DFT results

Crystal & Symmetry & System & Theory & Remark & Result & observed \\
\hline
A15 V$_{3}$Pt & - & +1.5% biaxial strain in the (110) plane & SevenNet-0 (machine-learned potential) & - & average volume per atom 14.1 A^3/atom & unstrained V3Pt (Pm-3n): volume 13.95 Å³/atom (diffraction) \\
SiCO4 & P21 & - & HSE06@PBE & - & theoretical min. direct gap 8.472 eV & - \\
LaGeAs & I$\bar{4}$m2, No. 119 & - & MACE-MPA-0 (machine-learned potential) & without LO-TO splitting & highest Γ-point phonon frequency 162 cm-1 & - \\
TaVSi4 & P2 & +2% biaxial strain in the (100) plane & GGA-PBE & - & mean density of states in a window of roughly ±0.4 eV centred on E$_{F}$ 0.397 states/eV per atom & - \\
ordered Sn$_{0.5}$Ge$_{0.5}$Te & P4mm, No. 99 & - & rev-vdW-DF2 & - & mean density of states in a window of roughly ±0.2 eV centred on E$_{F}$ 0.440 states/eV per atom; average electron speed at the Fermi level 5.144 10⁵ m/s & - \\
SrSnN$_{2}$ & P4/nmm, No. 129 & at 20 GPa & DFT-LDA & - & theoretical bandgap 0.49 eV & - \\
alpha-Sn & - & - & revPBE+D3(BJ) & doubtful & mean density of states in a window of roughly ±0.2 eV centred on E$_{F}$ 0.049 states/eV per atom & - \\
WTiO$_{4}$ & Cmmm, No. 65 & - & PET-OMAD-S (machine-learned potential) & - & average volume per atom 10.7 A^3/atom & - \\
ZrV$_{6}$Pb$_{2}$O$_{18}$ & P1, No. 1 & - & r2SCAN meta-GGA & - & max. atomic spin moment m$_{s}$ 0.970 μ_B & - \\
LiAgP$_{2}$S$_{6}$ & C2, No. 5 & -1.5% biaxial strain in the (010) plane & GGA-PBEsol & doubtful & harmonic mean of the directional hole effective masses 0.926 m_e & - \\
monoclinic HfO$_{2}$ & P2$_{1}$/c, No. 14 & +3% biaxial strain in the (100) plane, other dimensions held & GGA-PBE & doubtful & average electron effective mass 1.36 m_e & - \\
MoSSe & - & isolated sheet, +1% biaxial strain in its plane & HSE06@PBE & - & theoretical min. direct gap 2.173 eV & - \\
TiSiO$_{4}$ & F$\bar{4}$3m, No. 216 & - & AM05 & - & Poisson's ratio (Voigt–Reuss–Hill average) 0.396; longitudinal wave velocity of the polycrystalline aggregate 8.936 km s⁻¹; isotropic aggregate V$_{S}$ 3.703 km s⁻¹; Debye temperature Θ$_{D}$ from the average sound velocity 453.9 K & - \\
ZrGeSi2O8 & Pm & - & MACE-MPA-0 (machine-learned potential) & - & bulk modulus B$_{0}$ 231 GPa & - \\
In2ScAlN4 & P3m1 & - & GGA-PBE & - & bulk modulus B$_{0}$ 139 GPa & - \\
Mn$_{2}$Fe$_{3}$Ni$_{7}$ & Fmmm, No. 69 & +1% biaxial strain in the (001) plane & r2SCAN meta-GGA & - & magnetic moment 1.71 μB/atom & - \\
anatase TiO$_{2}$ & I4$_{1}$/amd, No. 141 & -3% biaxial strain in the (110) plane & DFT-LDA & - & average volume per atom 10.8 A^3/atom & unstrained TiO2 (I41/amd): volume 11.36 Å³/atom (diffraction) \\
Ga$_{2}$Al$_{3}$P$_{2}$As$_{3}$ & Imm2, No. 44 & -3% biaxial strain in the (100) plane & GGA-PBE & - & harmonic mean of the directional hole effective masses 0.238 m_e; strain energy per atom 20.00 meV/atom; direction-averaged in-plane stress σ$_{ip}$ (positive for tension) -4.803 GPa & - \\
TlLaMoO$_{5}$ & P4/nmm, No. 129 & at 3 GPa & vdW-DF-C09 & - & theoretical min. direct gap 2.889 eV & - \\
BeCe2As2Te & P-6m2 & at 1.5 GPa & CHGNet 0.3.0 (machine-learned potential) & doubtful: it relaxed to a cell whose proportions differ from the given one's by over 8% & average volume per atom 29.7 A^3/atom & - \\
Hf$_{2}$Ta$_{3}$NbC$_{6}$ & Pm, No. 6 & - & MACE-MPA-0 (machine-learned potential) & - & ΔH$_{f}$ -0.80 eV atom⁻¹ & - \\
Pb$_{2}$TiHfO$_{6}$ & Amm2, No. 38 & - & PBE0 & - & theoretical min. direct gap 4.101 eV & - \\
ordered CdSe$_{0.5}$Te$_{0.5}$ & P4/nmm, No. 129 & started as Pmn21 & r2SCAN+rVV10 & - & average volume per atom 25.4 A^3/atom & - \\
HfSe$_{2}$ & Fm$\bar{3}$m, No. 225 & - & r2SCAN meta-GGA & - & mean density of states in a window of roughly ±0.2 eV centred on E$_{F}$ 0.234 states/eV per atom; average electron speed at the Fermi level 4.533 10⁵ m/s & - \\
hexagonal Laves phase ScFe$_{2}$ & - & -1% biaxial strain in the (0001) plane & GGA-PBEsol & - & magnetic moment 0.78 μB/atom & ScFe2 (P63/mmc): net moment 0.773 μB/atom (at 4 K, from magnetisation isotherms, on a powder) \\
Mg2GeSiN4 & Pc & - & MACE-MPA-0 (machine-learned potential) & - & average volume per atom 11.5 A^3/atom & - \\
GaAlO$_{3}$ & P2$_{1}$, No. 4 & +1.5% uniaxial strain along [100], other dimensions held & GGA-PBE & - & theoretical bandgap 3.09 eV & GaAlO3 (alloy, R-3c): band gap 6.45 eV (film, XPS energy-loss onset) \\
chalcopyrite NaPN$_{2}$ & - & -2.4% biaxial strain in the (001) plane, other dimensions held & GGA-PBEsol & - & average electron effective mass 0.77 m_e & - \\
ScPtSn2 & P4/mmm & on the lattice of LuPtSn2 & GGA-PBEsol & - & mean density of states in a window of roughly ±0.2 eV centred on E$_{F}$ 0.517 states/eV per atom & - \\
BaSnZr$_{2}$O$_{6}$ & P4/mmm, No. 123 & at 2 GPa & MACE-MPA-0 (machine-learned potential) & - & average volume per atom 14.9 A^3/atom & - \\
ordered W$_{0.75}$Mo$_{0.25}$O$_{3}$ & Pmm2, No. 25 & - & HSE06@PBE & - & theoretical bandgap 2.00 eV & - \\
SnSi3O8 & Cmmm & - & GGA-PBEsol & - & average electron effective mass 0.35 m_e & - \\